Simulation summary

cristobalite-type GeO2 in P4_12_12, no. 92, Al-on-Ge substitution (Al_Ge), 1 out of 8
functional: GGA-PBE
remark: doubtful
energy of substitution: -1.19 eV

Ta4C3N in Fmm2, no. 42
functional: GGA-PBE
remark: doubtful: it includes the strain energy of another functional's geometry
formation energy referenced to the P-6m2 phases of TaC and TaN: -22.62 meV per atom

α-cristobalite-like CO2
functional: r²SCAN
cell volume per atom: 7.5 Å³/atom
experimental value: CO2 (Pa-3): volume 14.82 Å³/atom (150 K, diffraction)

Sn2Si2CGe3 in Pm
functional: GGA-PBEsol
bulk elastic modulus: 79 GPa

GaAlPSb (11-20) surface in R3m, no. 160, 4.2 Å thin film
functional: PET-OMAD-S (machine-learned potential)
E_surf: 0.51 J m⁻²

HfTiSi2 (100) surface in Pmn2_1, no. 31, 7.4 Å thin film
functional: r²SCAN
remark: doubtful: it includes the strain energy of another functional's geometry
E_surf: 1.99 J m⁻²

MnP-type PdSi (100) surface, 11.2 Å thin film
functional: PW91
density of states N(E) averaged over approximately E_F ± 0.2 eV: 0.418 states/eV per atom

ZrSnSe3Te in P3m1
functional: rev-vdW-DF2
density of states N(E) averaged over approximately E_F ± 0.4 eV: 0.181 states/eV per atom

ZrPtSi2 (100) surface in Pmn2_1, no. 31, 4.1 Å thin film
functional: GGA-PBEsol
density of states N(E) averaged over approximately E_F ± 0.2 eV: 0.455 states/eV per atom

SnPb2CGe2 (100) surface in I-4m2, no. 119, 6.2 Å thin film
functional: GGA-PBEsol
E_surf: 0.30 J m⁻²

AsGaSe2Te in Cm, no. 8, nanosheet, 1 monolayer
functional: rev-vdW-DF2
remark: doubtful
E_vac − E_F: 5.46 eV

VOF in Pmmn, sheet, 1 layer
functional: PBE+D3(BJ)
cleavage energy: 0.41 J m⁻²